Calculated properties

Calculations on Nb7Bi (space group Pm-3) with r²SCAN yield a bulk elastic modulus of 170 GPa. Calculations on the (01$\bar{1}$5) facet of Ta$_{2}$Ru$_{4}$ZnSn (space group R$\bar{3}$m) with r²SCAN yield a γ$_{surf}$ of 2.61 J m-2. Calculations on Na$_{8}$Pd$_{4}$TeS$_{7}$ (space group P1) with rev-vdW-DF2 yield a net magnetic moment μ of 0.00 μ_B/atom. With r²SCAN, we obtain for Ca4PtGa12 (space group Im-3m) a mass density of 6.08 g/cm^3, an energy relative to competing phases of 99 meV per atom, a cohesion energy of 3.30 eV per atom and a density of states at the Fermi level of 0.39 per eV per atom. Calculations on the (0001) facet of Hf$_{4}$AsN$_{4}$Br$_{2}$ (space group P6$_{3}$/mmc) with r2SCAN+D4 yield a γ$_{surf}$ of 0.10 J m-2. Calculations on fluorapatite (Ca$_{5}$(PO$_{4}$)$_{3}$F) with r²SCAN yield a volumetric heat capacity at 298 K in the harmonic approximation (r2SCAN) of 2.33 MJ/(m³·K). With r²SCAN, we obtain for scheelite-type ZrSiO$_{4}$ a shear modulus of 115 GPa and a Young's modulus E of 298 GPa. When ZrSiO4 (zircon, I41/amd) is measured, the shear modulus is 98.5 GPa (293 K, resonant ultrasound spectroscopy) and the Young's modulus is 207 GPa (ceramic, sintered, 5-15% porosity). With HSE06+D3, we obtain for NaLiTe (space group P4/nmm) a theoretical bandgap energy of 3.40 eV.